Computed values

In4Al3As4Sb3 (Imm2), neutral Al vacancy (site 1 of 3), 28-atom cell, from the pure elements
functional: r2SCAN meta-GGA
remark: doubtful
defect formation energy: 3.2 eV

(110)-oriented Ti2CoGa surface (P4/mmm, #123), 5.9 Å slab
functional: HSE06 hybrid DFT
work function: 4.2 eV

Ba2BiTaO6 (C2/m), Lu substituting for Ba, 1 in 6
functional: HSE06 hybrid DFT
calculated widest gap near the Fermi level: 2.105 eV
calculated gap between filled and empty levels: 0.000 eV
experiment: Ba2BiTaO6 (R-3): band gap = 3.2 eV (film, 40 nm, optical absorption)

(100)-oriented Ru4FeIr4 surface (I4/mmm, #139), 8.0 Å slab
functional: DFT (PBEsol)
surface energy: 3.4 J/m²

Ag3GaBi3S8 (R-3m), neutral Ga-on-S antisite (5-fold site), 30-atom cell
functional: r2SCAN meta-GGA
density of states within about 0.4 eV of the Fermi level: 0.154 states/eV per atom

Sr2TiTaO6 (Fm-3m, #225), neutral Sr antisite on the Ti site, supercell of 40 atoms
functional: DFT-LDA
density of states within about 0.4 eV of the Fermi level: 0.115 states/eV per atom

Ti3Cu4In (P4/mmm), Zn substituting for In, 1 in 4
functional: PBEsol+DMFT
largest lasting moment of a d shell in the paramagnet: 0.710 μB
largest instantaneous moment of a d shell: 1.752 μB

(110)-oriented Ru2Pt2NiAl5 surface (P4/mmm, #123), 8.6 Å slab
functional: HSE06 hybrid DFT
remark: doubtful: it includes the strain energy of another functional's geometry
surface energy: 1.8 J/m²